Calculated properties

According to PET-OMat-S (machine-learned potential), the cobalt gold copper nitride Co2AuCuN (space group P4/mmm, #123) (remark: not the ground state) has a formation energy from the elements of 0.05 eV per atom. According to HSE06, the titanium niobium boride TiNb5B3 (space group R3, #146) has a computed bandgap of 0.00 eV. At the PBEsol level, the hafnium zirconium oxide Hf3ZrO8 (space group I-42m, #121) (+1% biaxial strain in the (001) plane) shows an atomic volume of 11.2 A^3/atom. At the r2SCAN+D3(BJ) level, S (space group P21/c, #14) (-1.2% uniaxial strain along [001]) shows a reciprocal of the direction-averaged inverse hole effective mass of 1.195 m_0, a ΔE vs. the undeformed cell of 0.201 meV/atom and a σ (uniaxial, tension positive) of -0.141 GPa. At the HSE06 level, intermetallic Ru9Ni (space group P-6m2, #187) shows a computed bandgap of 0.00 eV. At the PBEsol level, intermetallic Ti12HfIn3 (space group Imm2, #44) (at 1.5 GPa) shows an atomic volume of 17.4 A^3/atom. At the DD-PBE0 level, the cesium tungsten oxide Cs4WO5 (space group I4, #79) shows a computed bandgap of 5.59 eV. According to PBEsol, the ytterbium iodide YbI2 (space group Pnma, #62) (on the lattice of EuI2) (remark: doubtful) has a mean nearest-neighbour distance of 3.186 Å. At the HSE06 level, intermetallic PtGa (space group Pm-3m, #221) shows a computed bandgap of 0.00 eV. As measured, PtGa (B20, P213) has a band gap of 0 eV (a metal, no gap). According to LDA, CS2 (space group P42/mnm, #136) (+2.25% biaxial strain in the (001) plane) has an atomic volume of 23.1 A^3/atom. At the HSE06 level, Pd2Zn3 (space group P-3m1) (+2% biaxial strain in the (0001) plane) shows a N(E) within ~0.2 eV of EF of 0.266 states/eV per atom. According to LDA, the cadmium mercury zinc sulfide CdHgZn2S4 (space group Ama2, #40) (remark: doubtful: it includes the strain energy of another functional's geometry) has a formation energy from the elements of -0.67 eV per atom. According to LDA, Ba2Ni4Zn3Ga (space group P-4m2) has a computed bandgap of 0.00 eV. According to PET-OMat-S (machine-learned potential), the lanthanum lutetium bismuth antimonide La3LuBiSb3 (space group Amm2, #38) has an atomic volume of 33.9 A^3/atom. At the Stillinger-Weber (force field) level, CdHg3STe3 (space group Amm2, #38) shows an atomic volume of 31.3 A^3/atom. At the BEEF-vdW level, Hg2GeSiAs4 (space group P1, #1) (remark: doubtful: it includes the strain energy of another functional's geometry) shows a formation energy from the elements of 0.19 eV per atom. According to r²SCAN, Lu2Si2O7 (space group C2/m, #12) (at 1.5 GPa) has an atomic volume of 12.4 A^3/atom. When Lu2Si2O7 (C2/m) at ambient pressure is measured, the volume is 12.51 Å³/atom (293 K, diffraction). According to HSE06, the calcium magnesium selenide Ca5MgSe6 (space group P-62m, #189) has a formation energy from the elements of -1.95 eV per atom. According to PBEsol, LaMn2Si2N (space group Cmmm, #65) has a magnetization M of 0.00 μB/atom. At the r2SCAN+D3(BJ) level, SiF4 (space group I-43m, #217) shows an isotropic Poisson ratio (VRH) of 0.295. According to PBEsol, the cobalt zinc boride Co3Zn2B2 (space group Cmmm, #65) (spins alternating (100) planes) has a ρ of 8.161 g/cc and a mean nearest-neighbour distance of 2.095 Å. According to HSE06, the zirconium molybdenum carbide ZrMo2C2 (space group Immm, #71) has an atomic volume of 13.2 A^3/atom. According to MACE-MPA-0+D3(BJ) (machine-learned potential), β-V2O5 (+3% uniaxial strain along [010]) has an atomic volume of 11.7 A^3/atom. Experimentally, unstrained V2O5 (Pmmn) has a volume of 12.65 Å³/atom (diffraction). At the PBEsol level, the titanium molybdenum indium carbide TiMoInC (space group P63mc, #186) shows a minimum optical phonon frequency ω_min at the Γ point (imaginary modes negative) of 68.11 cm⁻¹. At the optB88-vdW level, Ca2PdGa3Al4 (space group P-4m2) shows a N(E) within ~0.2 eV of EF of 0.329 states/eV per atom. According to MACE-MPA-0 (machine-learned potential), intermetallic Co4Rh5Zn (space group P4/mmm, #123) has a minimum optical phonon frequency ω_min at the Γ point (imaginary modes negative) of 57.92 cm⁻¹. At the LDA level, h-GaTe (at 6 GPa) shows an atomic volume of 25.7 A^3/atom. Experiment gives GaTe (C2/m) at ambient pressure a volume of 29.94 Å³/atom (diffraction). According to optB88-vdW, Sc2STe2 (space group R-3m, #166) (remark: doubtful: it includes the strain energy of another functional's geometry) has a formation energy from the elements of -1.55 eV per atom. According to r²SCAN, MgHg2F6 (space group P-31m) has a reciprocal of the direction-averaged inverse hole effective mass of 1.792 m_0. At the MACE-MPA-0 (machine-learned potential) level, Ru (space group Fm-3m, #225) (-0.5% biaxial strain in the (111) plane) shows an atomic volume of 13.9 A^3/atom. In experiments on unstrained Ru (P63/mmc), the volume is 13.55 Å³/atom (diffraction). According to MS1, CoAl2SeO8 (space group Cmmm) (on the lattice of CoAl2TeO8) has a magnetization M of 0.08 μB/atom. At the HSE06+D3(BJ) level, C7H8O2Te (space group P-1, #2) (at 2 GPa) shows a computed bandgap of 2.52 eV.